hexagonal Ti₅Sb₃ in P6₃/mcm, no. 193 by DFT (r2SCAN) → maximum on-site magnetic moment 0.49 Bohr magnetons, spontaneous magnetization 0.13 T, absolute spin polarisation at the Fermi level 28 %, ferromagnetic stabilization energy relative to the lowest competing magnetic order 5 meV per magnetic atom
tetragonal LiCu₂AlS₄ in I4̄, no. 82, (101) slab by DFT (r2SCAN) (remark: perhaps lowered by a distortion) → surface formation energy 0.5 J/m²
tetragonal CuPd₄O₅ in P4₂/m, no. 84 by r2SCAN+U (remark: the magnetic order is undecided) → maximum on-site magnetic moment 0.62 Bohr magnetons, spontaneous magnetization 0.09 T, absolute spin polarisation at the Fermi level 52 %, ferromagnetic stabilization energy relative to the lowest competing magnetic order -1.1 meV per magnetic atom
Ra4Pt5Cd in C2/m by DFT (PBEsol) → theoretical density 12.48 g cm⁻³, total density of states (TDOS) at E_F 0.29 per eV per atom
tetragonal BiGeO₄ in I4₁/a, no. 88, (112) slab by r2SCAN+rVV10 → surface formation energy 0.6 J/m²
CuSbTeS in P3m1 by r2SCAN with independent particles and HSE06's gap, where absorption reaches 1 per μm (remark: by direct transitions alone, 0.14 eV above the indirect gap) → threshold energy hν for an absorption coefficient of 1 per micron 1.38 eV
orthorhombic TaNi₂Te₂ in Pnma, no. 62 by DFT (r2SCAN) → cell volume per atom 21 A^3/atom; vs lab value: volume 19.68 Å³/atom (diffraction)
half-Heusler NbCoGe, temperature: 300, bands: hse06, carriers: holes, doping: 19 by strained cells' stresses (r2SCAN) → P-wave modulus (AMSET input) 339 GPa
trigonal GaAlSe₃ in P3̄m1, no. 164 by r2SCAN+rVV10 → formation energy from the elements -0.8 eV per atom
hexagonal CaMg₂P₂ in P6₃/mmc, no. 194 by Boltzmann equation in r2SCAN → relative coherence contribution to the lattice thermal conductivity at 300 K (BTE, r2SCAN) 3.35 %, κ_L,max/κ_L,min at 300 K (r2SCAN, BTE) 1.24, minimum principal component of κ_ph(300 K) from the BTE at the r²SCAN level 5.14 W/(m·K), average phonon broadening relative to mode frequency at 300 K from the BTE with the r2SCAN functional 1.29 %, average κ_L (r2SCAN, 300 K) 6 W/(m·K)
La3BiO7 in Cmcm by DFT (r2SCAN) → shear modulus of elasticity 62.1 GPa, tensile modulus 159 GPa
trigonal LiAl₃SiSb₂ in P3m1, no. 156, carriers: holes by a model fitted to full electron-phonon transport (PBEsol, on bands fitted to HSE06's, with spin-orbit coupling) → peak directionally averaged thermoelectric power factor for holes, predicted by a model fit to full matrix elements 20 μW/(cm K²)
trigonal Pd₃P₂Se₆S₂ in P3̄m1, no. 164 by r2SCAN+rVV10 → theoretical density 4.69 g cm⁻³, E_hull (compound itself excluded from the hull) 13 meV atom⁻¹, cohesion energy 3.59 eV per atom
MgW2O6 in P42/mnm, temperature: 300 by DFT (r2SCAN) → κ_ph ∥ c (300 K, BTE, r2SCAN) 8.45 W/(m·K)
orthorhombic Ba₂CuWO₆ in Cmc2₁, no. 36 by r2SCAN+U → E_hull (compound itself excluded from the hull) 26 meV atom⁻¹
Pt2HfO6 in Pnnm by DFT (r2SCAN) → bulk modulus 226 GPa